crystal; space group; system; theory; remark; theoretical E_gap [eV]; measured
AuAlGeSe4; I-4; -; HSE; -; 1.89; -
Cr₂CdC; Cm; up-up-down magnetic order; GGA-PBEsol; -; 0.00; -
AlInB₈P₆Sb₄; Pm; uniaxially strained by -2% along [010]; HSE; -; 0.49; -
RaSrSTe; R3m; -; OFR2; -; 1.91; -
Fe₂PdPtTe₈; C2/m; -; v2-sregTM; -; 0.00; -
Ti₃Ru; Immm; -; HSE; -; 0.00; -
K5AgO2Se; P4/mmm; -; HSE; -; 2.78; -
In3AlN2As2; Pm; on the lattice of Ga3AlN2As2; DFT-LDA; -; 0.00; -
CsLiWO₄; I4̄; -; GW (G0W0@HSE06); -; 7.42; -
CuInTe₂; I4̄2d; -; r²SCAN0; -; 1.84; band gap 0.96 eV (chalcopyrite, 300 K)
K₂YBiS₄; P2/m; -; HSE; -; 2.85; -
SbOBr₂I; C2/m; -; DFT-LDA; -; 0.00; -
MgAlInSiO₆; R3; -; HSE; -; 5.44; -
Cd₄ZnSTeSe₃; C2; uniaxially strained by +2.4% along [010]; M11; -; 6.55; -
BaCr₄InO₇; F4̄3m; -; PBEsol+DMFT; -; 0.00; -
Al₃Ga₃S₆TeSe₂; Cm; biaxially strained by +3% in the (001) plane; HSE; -; 1.53; -
CsKI₂O₆; Pm; biaxially strained by -0.75% in the (001) plane; DD-RSH-CAM; -; 5.64; -
FeSi; P2₁/c; uniaxially strained by +0.8% along [100]; r²SCAN; -; 0.00; unstrained FeSi (P213): band gap 0.06 eV (electrical transport)
scheelite-type SrWO₄; -; -; DD-RSH-CAM; -; 7.78; -
wurtzstannite Cu₂ZnGeS₄; -; -; HSE; -; 1.91; band gap 2.25 eV (wurtz-stannite, direct)
Ag₃Zn₈; C2/m; -; WC; -; 0.00; -
Au₃AgBi₂In₂; Pmmm; -; HSE; -; 0.00; -
MgZnNa₄Si₂Se₈; Amm2; under 2 GPa; HSE12s; -; 2.38; -
Au₄Ga₃Bi₃; P3m1; biaxially strained by +0.5% in the (0001) plane; r²SCAN; -; 0.00; -
Ti₄MoCo; Cmmm; -; HSE; -; 0.00; -
MgBe₂Zn₂S₅; R3m; biaxially strained by -3% in the (101̄0) plane; r²SCAN; -; 3.09; -
Ba₄Ta₂O₉; P6₃/m; -; LC-ωPBE; -; 11.04; -
SiSn; P3̄m1; -; GW (G0W0@r²SCAN); doubtful; 0.77; -
LuBiSi2O7; C2; -; HSE; -; 4.82; -
CoIn₂TiO₆; R3; -; r²SCAN; -; 1.42; -
TeSeO₄; Ima2; biaxially strained by -3% in the (100) plane; mTASK; -; 3.92; -
Mg₂Ni₂Si₃; C2/m; uniaxial ε_[100] = +2%, ε_⊥ = 0; r²SCAN; -; 0.00; -